With r2SCAN meta-GGA, we obtain for lanthanum lutetium oxide (LaLuO$_3$) in P3m1, no. 156 a conduction-band effective mass of 1.15 m₀. With HSE06 hybrid DFT, we obtain for Cs$_3$FH$_2$ in P$\bar{3}$m1, no. 164 a theoretical smallest valence-to-conduction band gap at the same k-point of 3.943 eV, a median of the energy distribution of optical transitions of 11.35 eV and an energy relative to the Cmcm phase of -0.03 meV atom⁻¹. With evGW0@r²SCAN, we obtain for magnesium hexafluorostannate (MgSnF$_6$) in R$\bar{3}$, no. 148 (at p = 10 GPa) a theoretical band-gap energy of 10.48 eV. Calculations on IrPt4Ag3 in P3m1 (+0.5% biaxial strain in the (0001) plane) with DFT (PBEsol) yield a unit cell dimension a of 2.770 Å, a lattice parameter c of 18.67 Å, a volumetric mass density of 17.36 g/cc, an average nearest-neighbor distance ⟨d$_{NN}$⟩ of 2.756 Å, a d$_{min}$(Ag–first shell) of 2.770 Å and a distance from silver to the furthest atom in its first coordination sphere of 2.886 Å. With HSE06 hybrid DFT, we obtain for palmierite-type Ba$_3$Nb$_2$O$_8$ a mean atomic volume of 17.5 A^3/atom. Experimentally, it has a volume of 17.29 Å³/atom (diffraction). Calculations on AgF$_6$GaSn in P3, no. 143 ((0001)-plane biaxial strain: -0.75%) with HLE17 yield a theoretical band-gap energy of 4.91 eV. With BLYP, we obtain for La$_2$Li$_3$O$_6$Y in C2/m, no. 12 a m$_h$* (harmonic average over directions) of 2.215 m₀. Calculations on CdHf$_6$SiZn$_4$ in Cmmm, no. 65 with r2SCAN meta-GGA yield a volumetric mass density of 11.28 g/cc, an average nearest-neighbor distance ⟨d$_{NN}$⟩ of 2.847 Å, a unit cell dimension a of 4.264 Å, a b-axis length of 12.89 Å, a lattice parameter c of 7.893 Å and a mean bond length between the Hf site and its 14 nearest neighbours of 3.093 Å. Calculations on Co$_7$Ru$_2$Y$_3$ in R$\bar{3}$m, no. 166 with MACE-MPA-0 (machine-learned potential) yield an elastic stiffness c44 of 33.92 GPa, a Poisson's ratio from the Hill-averaged bulk and shear moduli of 0.360, a polycrystalline longitudinal sound velocity of 4.873 km/s, a speed of sound (shear waves, polycrystal) of 2.281 km/s and an elastic-constant Debye temperature T$_D$ of 309.3 K. Calculations on Fe$_9$GaSc$_2$ in P4/mmm, no. 123 with HSE06 hybrid DFT yield a theoretical band-gap energy of 0.00 eV. With r2SCAN meta-GGA, we obtain for AsCaNPb$_2$ in P4/mmm, no. 123 a formation energy per atom of -0.14 eV/atom. With r2SCAN meta-GGA, we obtain for Ir3Co4 in Immm (at 9 GPa) an electronic density of states near the Fermi level (within about 0.2 eV) of 1.237 states/eV per atom, a degree of spin polarisation around E$_F$ of -23.07 % and a largest local spin magnetic moment μ$_{spin}$ of 1.960 μB. Calculations on MoBO4 in I-4 with DFT (PBEsol) yield a total magnetic moment per atom of 0.17 μB per atom. Calculations on BrHILa in P$\bar{3}$m1, no. 164 (using the YHBrI cell parameters) with rev-vdW-DF2 yield an incompressibility of 46 GPa. With r2SCAN meta-GGA, we obtain for B$_2$Co$_3$Sc in P6/mmm, no. 191 a theoretical band-gap energy of 0.00 eV. With DFT (PBEsol), we obtain for CoF$_6$Ir in P3, no. 143 a degree of spin polarisation around E$_F$ of -52.10 % and a largest local spin magnetic moment μ$_{spin}$ of 2.647 μB.